Calculated properties

According to MS0, roquesite (copper indium sulfide) (at 1.5 GPa) has a calculated direct gap E$_g$,dir of 0.397 eV. In experiments on CuInS2 (chalcopyrite, I-42d) at ambient pressure, the band gap is 1.55 eV (single crystal, optical absorption).
At the DFT-PBEsol level, Lu$_2$YAlO$_6$ (R$\bar{3}$, #148) (remark: doubtful: two programs disagree under PBEsol) shows a calculated direct gap E$_g$,dir of 4.047 eV.
According to HISS, SiGe$_9$ (I$\bar{4}$m2, #119) has a calculated direct gap E$_g$,dir of 1.171 eV and a direction-averaged hole mass m$_h$ (harmonic mean) of 0.117 m_0.
At the vdW-DF-C09 level, Sr$_2$PbSnO$_6$ (P2$_1$/c, #14) (at 12 GPa) shows a calculated direct gap E$_g$,dir of 1.766 eV.
According to DFT-HSE06, GeO (P213) has a calculated direct gap E$_g$,dir of 3.649 eV.
At the DFT-HSE06 level, Ag$_2$ZnSiS$_2$Se$_2$ (Fmm2, #42) (in the Ag$_2$CdSiS$_2$Se$_2$ lattice) shows a calculated direct gap E$_g$,dir of 1.488 eV.
According to HSEsol, CsRb2BiF6 (R3) (-1% biaxial strain in the (0001) plane) has a calculated direct gap E$_g$,dir of 6.232 eV, an E$_{strained}$ − E$_{unstrained}$ of 0.672 meV atom⁻¹ and an average in-plane stress (σ$_{xx}$ + σ$_{yy}$)/2 (tensile > 0) of -0.464 GPa.
At the DFT-HSE06 level, barium yttrium tantalate (Ba$_2$YTaO$_6$) (C2/m, #12) (in the Ba$_2$LaTaO$_6$ lattice) shows a calculated direct gap E$_g$,dir of 4.846 eV. As measured, unstrained Ba2YTaO6 (Fm-3m) has a band gap of 4.6 eV (powder, diffuse reflectance).